Simulation summary

1. Sn9Pb in C2, pressurized to 1 GPa: GGA-PBEsol (remark: doubtful: the k-mesh, or the interpolation on it, may be too coarse) lattice constant a 10.37 Å, lattice constant b 8.324 Å, lattice constant c 6.235 Å
2. NaKTe in Pnma: GLLB-SC calculated smallest direct gap 4.583 eV
3. Al3Cu2Ni in P-3m1: GGA-PBE density of states within about 0.2 eV of the Fermi level 0.210 states/eV per atom, shear modulus (Hill average) 51.07 GPa, Young's modulus (Hill average) 135.9 GPa, elastic constant C11 238.2 GPa, elastic constant C12 94.72 GPa, elastic constant C13 68.74 GPa
4. ReV2WS8 in P-6m2, keeping the WMo2ReS8 lattice: optB86b-vdW calculated band gap 0.00 eV
5. Sn2TiSiO8 in P3m1, pressurized to 4 GPa: GGA-PBEsol calculated smallest direct gap 3.369 eV
6. trigonal Te in P3221, -1.6% biaxial strain in the (0001) plane: rev-vdW-DF2 (remark: without LO-TO splitting) highest zone-center phonon 123 cm⁻¹; vs measured: unstrained Te (P3221): highest zone-centre phonon 141 cm⁻¹ (Raman at room temperature)
7. In2NAs in P-4m2: GGA-PBEsol volume 21.1 Å³ per atom
8. w-BN, ε_[0001] = +2%, uniaxial: r²SCAN calculated band gap 5.74 eV; vs measured: unstrained BN (hexagonal (hBN), P63/mmc): optical gap 5.9 eV (electron energy loss spectroscopy)
9. ReWS3Se in P3m1: GGA-PBE (remark: doubtful: it includes the strain energy of another functional's geometry) formation energy -0.48 eV per atom
10. B2 CoTi in Pm-3m: GGA-PBE volume 13.3 Å³ per atom
11. ZrCl4 in P2/c: GGA-PBEsol calculated smallest direct gap 3.535 eV
12. zinc-blende GaN in F-43m: rev-vdW-DF2 electron effective mass 0.13 electron masses; vs measured: electron mass 0.15 m_e (zincblende)